DFT-LDA predicts that ordered Ge0.5Si2.5N4 (space group I-4) has an electron effective mass of 0.64 m_e.
DFT (PBE) gives KHg2 (space group Imma) a lattice constant b of 8.166 Å and a density of 7.075 g/cm³. As measured, it has a = 5.16, b = 8.1, c = 8.77 Å (diffraction, on the paper's own axes) and a density of 7.95 g/cm³ (α, KHg2 type, orthorhombic).
DFT (PBEsol) predicts that LuAgSe2 (space group P2_12_12_1) has a hole mass (harmonic mean over directions) of 0.496 m_e.
vdW-DF predicts that PdNiGe2 (space group Pmn21) has a volume of 16.5 Å³/atom.
SCAN predicts that AgBC (space group P6_3/mmc) has a density of states within about 0.2 eV of the Fermi level of 0.132 states/eV per atom.
rigid-ion Morse (force field) predicts that ordered Mg0.5Zn0.5O (space group Pmn2_1) has a volume of 12.4 Å³/atom.
PET-OMat-S (machine-learned potential) gives ZrWC2 (space group P-6m2) a lowest optical phonon at the zone centre (negative if imaginary) of 139.1 cm⁻¹.
SevenNet-l3i5 (machine-learned potential) gives Ag2MnN2 (space group P-3m1) an elastic constant C11 of 201.5 GPa, an elastic constant C12 of 82.80 GPa, an elastic constant C13 of 53.93 GPa, an elastic constant C33 of 173.0 GPa and an elastic constant C44 of -42.80 GPa.